Simulation summary

Compound & Symmetry & Functional & Result & measured \\
\hline
CsSe₂IO₈ & C2/m & r²SCAN + spin-orbit coupling & magnitude of the valence-band spin splitting 0.00 meV; valence-band linear Rashba/Dresselhaus spin-splitting coefficient 0.00 eV Å; spin splitting of the conduction band 0.00 meV; spin-splitting parameter α of the conduction band 0.00 eV Å & - \\
Mg₃MnTa₂N₆ & C2/m & r²SCAN & shortest Ta–N bond length 1.97 Å; shortest Mg–N bond length 2.17 Å; shortest Mn–N bond length 2.21 Å & - \\
Au₃In₂Bi₂ & C2/m & r²SCAN+rVV10 & abs(CQ) for Bi 175 MHz; highest Bi NQR frequency 29.2 MHz & - \\
Y₄TiO₄Se₄ & C2/m & r²SCAN & stiffness coefficient c46 0.2 GPa & - \\
Cu₄HfSe₄ & I-42m & r²SCAN & bulk modulus B 66 GPa & - \\
Sr₂Fe₂OS₂F₂ & I4/mmm & r²SCAN & antiferromagnetic transition temperature 123 K; T_ord (mean field) 314 K; Weiss temperature θW -122 K; spin wave (SW) bandwidth WSW 55 meV; maximum spin-wave velocity 16 km s⁻¹ & Néel temperature = 106 K (by magnetisation measurement, on a polycrystal) \\
Fe₁₁Ge₅ & P4/mmm & r²SCAN & occupation n_3d per Fe atom 6.8; iron 3d band centre (filled states only, Fermi level at zero) -2.86 eV; occupation n_4s per Ge atom 1.5; germanium 4s band centre (filled states only, Fermi level at zero) -9.78 eV; occupation n_4p per Ge atom 3.2; germanium 4p band centre (filled states only, Fermi level at zero) -4.70 eV & - \\
Sr₁₁CaSb₉ & Iba2 & HSE & computed energy gap 0.00 eV & - \\
BaSbTe₃ & P2₁2₁2₁ & r²SCAN+rVV10 & formation energy per atom -0.94 eV per atom & - \\
CaLa₂Cu₂Al₇ & R-3m & r²SCAN & interband imaginary permittivity ε″ at 3 eV 16; interband imaginary permittivity ε″ at 5 eV 7.0 & - \\
K₂WCl₂F₄ & C2/m & r²SCAN+U & average Bader volume of K 20.2 Å^3; average Bader volume of W 11.8 Å^3; average Bader volume of Cl 31.2 Å^3; average Bader volume of F 16.0 Å^3 & - \\
Ag₅Se₂F₂ & C2/m & r²SCAN & interband imaginary permittivity ε″ at 3 eV 6.0; interband imaginary permittivity ε″ at 5 eV 5.7 & - \\